Calculated properties

We ran LDA on In3Al2P3As2 (R3m) (remark: doubtful: it includes the strain energy of another functional's geometry) and found that its heat of formation is -0.32 eV per atom.
When the Hf-Ag-Au-Zn compound Hf₃AgAu₂Zn₆ (Immm) is calculated with r²SCAN, the electronic DOS in a window of about ±0.4 eV centered on the Fermi energy is 0.385 states/eV per atom, the Hill-averaged shear modulus G_H is 36.21 GPa, the modulus of elasticity (Hill average) is 99.32 GPa, the highest zone-center phonon frequency of the computed cell is 211.3 cm⁻¹, the excess enthalpy over a mechanical mixture of Fm3̄m HfAgZn₂ and Fm3̄m HfAuZn₂ is -3.238 meV atom⁻¹ and the Poisson's ratio ν_H in the Hill approximation is 0.371.
When CrB-type NbB (Cmcm) is calculated with PET-OMAD-S (machine-learned potential), the mean atomic volume is 11.2 Å³/atom. Experimentally, it has a volume of 11.39 Å³/atom (diffraction).
When AuO₂F₆ (P1̄) (at 3 GPa) is calculated with HSE06+D3(BJ) (remark: without LO-TO splitting), the highest-frequency Γ mode without LO–TO splitting is 2017 cm⁻¹.
We ran SevenNet-l3i5 (machine-learned potential) on yttrium scandium silver germanide (YScAg₂Ge₂) (P3m1) and found that its C44 is 38.35 GPa, its Poisson's ratio ν_H in the Hill approximation is 0.322, its aggregate compressional wave velocity V_P is 4.434 km/s, its shear sound speed (polycrystalline) is 2.271 km/s and its Θ_D (elastic) is 277.7 K.
We ran HSE06 on the Ni-Au compound Ni₄Au (C2/m) (on the lattice of Pt4Au) (remark: doubtful: the run may have ended in a false, metastable or unconverged electronic or spin state) and found that its min. optical phonon freq. at Γ (imag. as negative) is -97.12 cm⁻¹.
When calcium zirconium tin nitride (Ca₂ZrSnN₄) (P2/m) is calculated with PBEsol, the shear sound speed (polycrystalline) is 4.434 km/s and the Θ_D (elastic) is 620.8 K.
We ran HSE06+D3(BJ) on Bi2S2Te (C2/m) and found that its min. optical phonon freq. at Γ (imag. as negative) is 48.12 cm⁻¹.
When Ca2Sn3O8 (C2/m) (-2% uniaxial strain along [010]) is calculated with PET-OMAD-S (machine-learned potential), the strain energy per atom is 2.902 meV atom⁻¹ and the uniaxial stress (+ tensile, − compressive) is -3.408 GPa.
When thorianite (thoria) (-1.5% uniaxial strain along [111]) is calculated with MS0, the calculated bandgap energy is 4.90 eV. Experiment gives unstrained ThO2 (fluorite (cubic), Fm-3m) a band gap of 5.4 eV (single crystal, spectroscopic ellipsometry).
When calcium copper silicide (CaCuSi₂) (P6₃/mmc) is calculated with HSE06 (remark: doubtful: it includes the strain energy of another functional's geometry), the heat of formation is -0.20 eV per atom.
When FrGe2F5 (I4/mmm) is calculated with r2SCAN+SOC, the heat of formation is -2.20 eV per atom.
When the Zr-Au-In compound ZrAuIn₂ (P4/mmm) is calculated with HSE06, the electronic DOS in a window of about ±0.2 eV centered on the Fermi energy is 0.322 states/eV per atom and the Fermi-surface average of v_F is 7.169 10⁵ m/s.
When gold silver antimonide (AuAg₄Sb) (P2/m) is calculated with N12, the electronic DOS in a window of about ±0.4 eV centered on the Fermi energy is 0.283 states/eV per atom.
We ran PBEsol+U on RbK₄CuO₂S (P4/mmm) and found that its calculated minimum direct band gap is 1.658 eV.
When Ta₂SiC (R3̄m) is calculated with PBEsol, the product of resistivity and electron mean free path in the ab plane is 6.817 10⁻¹⁶ Ω m² and the out-of-plane (c-axis) ρλ product is 8.492 10⁻¹⁶ Ω m².